| Formula | Space group | System | observed | Functional | Remark | Result |
|---|---|---|---|---|---|---|
| NiAgAl2 | C2/m | (010) slab, 5.7 Å slab | - | GGA-PBE | - | E_surf 1.22 J/m² |
| berndtite (tin(IV) sulfide) | P-3m1 | substitutional antimony on the tin site (Sb_{Sn}), doped at 1 in 9, biaxially strained by -2.4% in the (0001) plane | - | MACE-MPA-0+D3(BJ) (machine-learned potential) | - | energy of substitution 0.95 eV |
| Fe2Pt3Ni | P2/m | - | - | EAM (force field) | - | lowest optical phonon frequency at Γ (imaginary shown as negative) 51.11 cm^-1 |
| InGaSSe | Cm | sheet, 1 layer | - | PBEsol+D3(BJ) | doubtful | E_vac − E_VBM 6.05 eV |
| CoAg2Cu | P4mm | (110) slab, 7.7 Å slab | - | GGA-PBEsol | - | mean nearest-neighbour distance 2.482 Å; film thickness (nucleus to nucleus) 6.136 Å; shortest interatomic distance 2.315 Å |
| Hf2Zr3AlN6 | C2 | - | - | GGA-PBEsol | - | volume 11.2 A^3/atom |
| Ga2AlAs3 | Imm2 | substitutional zinc on the gallium site (Zn_{Ga}), site fraction 1/10 | - | r²SCAN | doubtful: it includes the strain energy of another functional's geometry | energy of substitution 0.89 eV |
| MgV2O6 (magnesium metavanadate) | C2/m | (010) slab, 5.2 Å slab | - | PBE+U | - | E_vac − E_VBM 7.40 eV |
| InAlPAs | R3m | (11-20) slab, 8.1 Å slab | - | GGA-PBEsol | - | mean nearest-neighbour distance 2.428 Å; film thickness (nucleus to nucleus) 7.095 Å; shortest interatomic distance 2.349 Å |
| 2H-tantalum(IV) sulfide | - | - | volume = 19.18 Å³/atom (diffraction) | DFT-LDA | - | volume 18.4 A^3/atom |
| SiGe | C2/c | - | - | r²SCAN+rVV10 | - | average DOS within approximately ±0.2 eV of the Fermi level 0.088 states/eV per atom |
| Cu2GeSe3 | Cc | (010) surface, 17.6 Å film | bulk Cu2GeSe3 (Cc): band gap = 0.81 eV (300 K, optical absorption edge) | r²SCAN | - | calculated bandgap energy 0.21 eV |
| Au3Ag | R-3m | neutral vacant silver site (Va_{Ag}), 32-site supercell | - | GGA-PBEsol | - | average outward displacement of the defect's nearest neighbors -0.020 Å; maximum atomic displacement in the host lattice 0.045 Å |
| V2PAsS6 | Cm | two-dimensional structure, 2-layer slab | - | PBE+D3(BJ) | - | average DOS within approximately ±0.2 eV of the Fermi level 0.519 states/eV per atom; DOS spin polarization near EF 99.90 %; maximum spin magnetic moment on a single atom 1.803 μB |
| InAl3P2As2 | Pm | substitutional tin on the phosphorus site (Sn_{P}) (next to 3 Al and 1 In), biaxial strain: +2.4%, strain plane: (001) ({0001} in the hexagonal basis), doping level: 1 in 8 | - | DFT-LDA | doubtful: it includes the strain energy of another functional's geometry | energy of substitution 1.78 eV |
| Pb3SSe2 | Immm | (010) surface, 9.1 Å film | - | r²SCAN | - | calculated lowest direct bandgap 1.129 eV |
| Mg6S3Te2Se | P31m | (10-10) slab, 12.8 Å slab | - | DFT-LDA | doubtful: it includes the strain energy of another functional's geometry | E_surf 0.44 J/m² |
| K2Zn2O3 | P2_1/c | - | - | MACE-MPA-0 (machine-learned potential) | - | enthalpy of formation -1.48 eV/atom |
| RhCo | C2/m | - | - | GGA-PBEsol | - | enthalpy of formation 0.06 eV/atom |
| TlAlPAs | P3m1 | (11-20) surface, 8.2 Å film | - | optB88-vdW | - | calculated bandgap energy 1.18 eV |
| AgO (silver monoxide) | P4_2/mmc | neutral interstitial carbon (C_{i}), 32-site supercell | - | r²SCAN | - | average DOS within approximately ±0.4 eV of the Fermi level 0.410 states/eV per atom |
| Hf5Al2C3 | R-3m | - | - | GGA-PBEsol | - | average DOS within approximately ±0.4 eV of the Fermi level 0.287 states/eV per atom |
| zinc-blende hafnium monocarbide | F-43m | neutral vacant carbon site (Va_{C}), 32-site supercell, μ_C at the C-rich limit | - | SevenNet-l3i5 (machine-learned potential) | - | formation energy 1.23 eV |
| VS2 (vanadium disulfide) | R-3m | two-dimensional structure, 3-layer slab | - | DFT-LDA | - | vacuum work function 5.76 eV |